{"compound": "La2Ag3Pd3Al4 intermetallic", "space_group": "Amm2", "method": "DFT-PBE", "V/N [A^3/atom]": 20}
{"compound": "titanium molybdenum telluride TiMoTe4", "space_group": "P-6m2", "method": "rev-vdW-DF2", "V/N [A^3/atom]": 26}
{"compound": "orthorhombic ZnSiN2", "space_group": "Pna21", "system": "at 20 GPa", "method": "PET-OMat-S (machine-learned potential)", "V/N [A^3/atom]": 10}
{"compound": "Co2Sb2O7 pyrochlore", "method": "PBE+U", "V/N [A^3/atom]": 12}
{"compound": "BiSbTe3", "space_group": "P3m1", "method": "rev-vdW-DF2", "V/N [A^3/atom]": 34}
{"compound": "4H-SiC", "space_group": "P63mc", "system": "started as P63mc", "method": "PET-MAD-S 1.6 (machine-learned potential)", "V/N [A^3/atom]": 10, "expt.": "SiC (R3m): volume 10.36 Å³/atom (diffraction)"}
{"compound": "MoSnInYS8", "space_group": "I-4m2", "system": "external pressure of 1.5 GPa", "method": "PET-MAD-S 1.6 (machine-learned potential)", "V/N [A^3/atom]": 25}
{"compound": "ZrCr2CN2", "space_group": "I4mm", "system": "-2.4% (001) biaxial strain", "method": "DFT-PBEsol", "V/N [A^3/atom]": 9}
{"compound": "ordered In0.25Ga0.75As0.25Sb0.75", "space_group": "R3m", "method": "PET-OMAD-S (machine-learned potential)", "V/N [A^3/atom]": 28}
{"compound": "RuRhCo2", "space_group": "Cm", "system": "+2% biaxial strain in the (010) plane", "method": "DFT-PBE", "V/N [A^3/atom]": 13}
{"compound": "B2NP", "space_group": "P3m1", "method": "DFT-PBEsol", "V/N [A^3/atom]": 9}
{"compound": "hafnium telluride HfTe2", "space_group": "P-3m1", "system": "external pressure of 4 GPa", "method": "PBE+D3(BJ)", "V/N [A^3/atom]": 26}
{"compound": "indium sulfide InS", "space_group": "P63/mmc", "method": "PBE+D3(BJ)", "V/N [A^3/atom]": 26, "expt.": "InS (Pnnm): volume 23.29 Å³/atom (diffraction)"}
{"compound": "palladium nickel manganese nitride Pd3Ni3Mn2N2", "space_group": "P4mm", "method": "SevenNet-l3i5 (machine-learned potential)", "V/N [A^3/atom]": 13}
{"compound": "NiCu2AuSn2 intermetallic", "space_group": "I4mm", "method": "PET-OMat-S (machine-learned potential)", "V/N [A^3/atom]": 17}
{"compound": "lead niobium tin oxide Pb2NbSnO6", "space_group": "P4/mmm", "method": "CHGNet 0.3.0 (machine-learned potential)", "V/N [A^3/atom]": 14}
{"compound": "potassium scandium oxide KScO2", "space_group": "R-3m", "system": "+1.6% (0001) biaxial strain", "method": "DFT-PBE", "V/N [A^3/atom]": 14}
{"compound": "InBNP", "space_group": "P3m1", "method": "rev-vdW-DF2", "V/N [A^3/atom]": 14}
{"compound": "W3Mo2", "space_group": "C2/m", "method": "DFT-PBEsol", "V/N [A^3/atom]": 16}
{"compound": "WMo", "space_group": "Cmmm", "method": "LAK", "V/N [A^3/atom]": 16}
{"compound": "ω-Ta", "method": "DFT (r2SCAN)", "V/N [A^3/atom]": 19, "expt.": "Ta (P-421m): volume 18.44 Å³/atom (295 K, diffraction)"}
{"compound": "In2GaAlN4", "space_group": "I-4", "system": "-1.5% biaxial strain in the (001) plane", "method": "SevenNet-0+D3(BJ) (machine-learned potential)", "V/N [A^3/atom]": 13}
{"compound": "magnesium tin zinc oxide MgSnZn2O4", "space_group": "Cm", "system": "+3% uniaxial strain parallel to [001]", "method": "rev-vdW-DF2", "V/N [A^3/atom]": 13}
{"compound": "tin molybdenum sulfide SnMoS4", "space_group": "P-6m2", "method": "r2SCAN+rVV10", "V/N [A^3/atom]": 20}